Computed values

AuAg3, thin (0001)-oriented layer, ~9 Å thick, outermost Ag replaced by Pd by DFT (PBEsol) (remark: doubtful) -> mean density of states in a window of roughly ±0.2 eV centred on E_F 0.437 states/eV per atom
C11b Ti2Pd(100) surface, 7.7 Å thick layer by revPBE (remark: doubtful: it includes the strain energy of another functional's geometry) -> γ_surf 1.9 J/m2
AlN [Fm-3m], (001) surface, 14.2 Å film by r²SCAN+rVV10 -> calculated min. direct gap 3.793 eV; vs experiment: AlN (F-43m): smallest direct gap 5.93 eV (film, spectroscopic ellipsometry)
VMoCo2Si2 [Pmn21, no. 31] by DFT (PBEsol) -> calculated E_gap 0.0 eV
HfNbO4(100) surface [I-4m2, no. 119], 6.0 Å thick layer by DFT (PBEsol) -> mean density of states in a window of roughly ±0.2 eV centred on E_F 0.477 states/eV per atom
Ca2NCl [P-3m1], (11-20) surface, 7.2 Å film by DFT (PBE) -> ⟨d_NN⟩ 2.388 Å, film thickness measured between the outermost atomic centers 5.675 Å, shortest interatomic distance 2.190 Å
Suzuki-type Na6MnCl8 by DFT (PBEsol) -> net spin moment 0.3 Bohr magnetons per atom
Si2CGe(11-20) surface [R3m, no. 160], 5.2 Å thick layer by WC -> mean density of states in a window of roughly ±0.2 eV centred on E_F 0.323 states/eV per atom
YAl3N4 [P3m1, no. 156], C_N (site 2 of 4), substituted fraction x = 1/16 by DFT (PBE) -> energy of substitution 4.3 eV
Ta2WNb3C3N3 [P31m] by PET-OMat-S (machine-learned potential) -> enthalpy of formation -0.7 eV per atom
MgCd2Te3 [P3m1, no. 156] by DFT (PBE) -> atomic volume 35 Å3/atom
Au2AgSn [P-6m2, no. 187], Pb_Sn, substituted fraction x = 1/8 by DFT (LDA) -> lattice constant a 4.167 Å, cell parameter along the c axis 5.500 Å, average distance from the dopant site to its 6 nearest neighbors 2.877 Å, volume change per atom 0.537 %
Mg5Cd(010) surface [C2/m, no. 12], 9.5 Å thick layer by DFT (PBE) -> mean density of states in a window of roughly ±0.2 eV centred on E_F 0.453 states/eV per atom
MoSiC2(11-20) surface [P3m1, no. 156], 6.2 Å thick layer by DFT (PBE) -> workfunction 4.5 eV
NaBiSe2 [R3m, no. 160], neutral Se_Bi, vs. pure elements, 32 atoms/cell by DFT (PBEsol) -> energy of formation 1.7 eV
V2N3(10-10) surface [P-3m1, no. 164], 4.8 Å thick layer by DFT (PBEsol) -> mean density of states in a window of roughly ±0.2 eV centred on E_F 0.366 states/eV per atom